Calculated properties

When the YLa5Sb6 (010) surface (#12) (film thickness 6.8 Å) is calculated with r2SCAN, the electron work function is 3.52 eV.
When a substitutional Cu impurity at the Cr site in CrMoNb6 (#139) (sublattice concentration 1/4) is calculated with PBEsol, the substitution energy E_sub is 0.15 eV.
When the (010) surface of Ru3Pt2Ag (Cm) (8.1 Å film) is calculated with LDA (remark: doubtful: it includes the strain energy of another functional's geometry), the surface energy γ is 2.72 J m⁻².
When a neutral vacant Mg site in GaScMg (#157) (27 atoms per supercell, pure elements as reference) is calculated with HSE06 (remark: doubtful: it includes the strain energy of another functional's geometry), the defect formation enthalpy ΔHf is 1.65 eV.
We ran HSE06 on the Cu2Ti (10-10) surface (#194) (film thickness 4.2 Å) and found that its magnetic moment is 0.43 μB per atom.
We ran PBEsol on Ge2Si2C (Cm) and found that its electronic DOS in a window of about ±0.4 eV centered on the Fermi energy is 0.073 states/eV per atom.
When a substitutional P impurity at the C site (next to 3 Ta and 3 V) in VNbTaC2 (#160) (sublattice concentration 1/14) is calculated with PBEsol, the substitution energy E_sub is 1.53 eV.
When a substitutional As impurity at the Sn site (site 3 of 3) in Sn2CuAu (#2) (sublattice concentration 1/12) is calculated with PBEsol, the substitution energy E_sub is 0.53 eV.
When neutral interstitial Mg in ordered Mg0.625Cd0.375S (#81) (32 atoms per supercell, pure elements as reference) is calculated with HSE06, the defect formation enthalpy ΔHf is 2.11 eV.
When the Cu2Nb (100) surface (#139) (film thickness 6.8 Å) is calculated with vdW-DF3-opt2 (remark: doubtful: it includes the strain energy of another functional's geometry), the surface energy γ is 2.34 J m⁻².
We ran PBEsol on a neutral Ti antisite on the Zr site in Ti3ZrN (#221) (supercell size: 35 atoms) and found that its electronic DOS in a window of about ±0.4 eV centered on the Fermi energy is 0.952 states/eV per atom.
When Pd4RhSc5 (#123) is calculated with HISS (remark: doubtful: the k-mesh, or the interpolation on it, may be too coarse), the electronic DOS in a window of about ±0.2 eV centered on the Fermi energy is 0.423 states/eV per atom.
We ran PET-OMat-S (machine-learned potential) on Ti3VRu8Ni4 (I4/mmm) and found that its bulk modulus is 224 GPa.
When ZrCaP2 (#160) is calculated with PBEsol, the electronic DOS in a window of about ±0.2 eV centered on the Fermi energy is 0.214 states/eV per atom, the mean Fermi velocity ⟨vF⟩ is 5.259 10⁵ m/s, the GH is 46.45 GPa, the E_VRH is 117.9 GPa, the elastic constant C11 is 137.5 GPa and the elastic constant C12 is 52.29 GPa.
We ran PET-OMat-S (machine-learned potential) on the ordered In0.5Al0.5Se (001) surface (#15) (film thickness 7.4 Å) and found that its surface energy γ is 0.37 J m⁻².
When PtEuGe3 (#107) is calculated with optPBE-vdW, the magnetic moment is 1.35 μB per atom. Experimentally, PtEuGe3 (I4mm) has a saturation moment per atom of 1.3 μB (BaNiSn3-type tetragonal, single crystal, in a saturating field, 1.85 K, magnetisation).